Task: estimate the PET-MAD-S 1.6+D3(BJ) (machine-learned potential) result for Ba2ZrTiO6 [P4/mmm] (-1% uniaxial strain along [001]).
Answer: volume 13.6 Å³ per atom

Q: What does DFT (LDA) give for pre-perovskite PbTiO3 [I4/m]?
A: The volume is 13.9 Å³ per atom.
Experiment gives it a volume of 14.65 Å³/atom (293 K, diffraction).

Task: estimate the SevenNet-l3i5 (machine-learned potential) result for BaSr2Zr3O9 [P-3m1].
Answer: volume 15.0 Å³ per atom

Task: estimate the PET-OMat-S (machine-learned potential) result for Co3PdSi4 [R3] (biaxially strained by +2% in the (10-10) plane).
Answer: volume 12.0 Å³ per atom

Q: What does DFT-PBEsol give for wurtzite-stannite Ag2ZnSnS4?
A: The volume is 22.2 Å³ per atom.

Q: What does GFN1-xTB (tight binding) give for ordered Si0.5Ge0.25Sn0.25 [P3m1]?
A: The volume is 25.1 Å³ per atom.

Q: What does MACE-MPA-0 (machine-learned potential) give for hexagonal Mg2Ni?
A: The volume is 17.3 Å³ per atom.
As measured, it has a volume of 17.25 Å³/atom (diffraction).

Q: What does DFT-PBEsol give for ZnReN2 [P63/mmc]?
A: The volume is 10.5 Å³ per atom.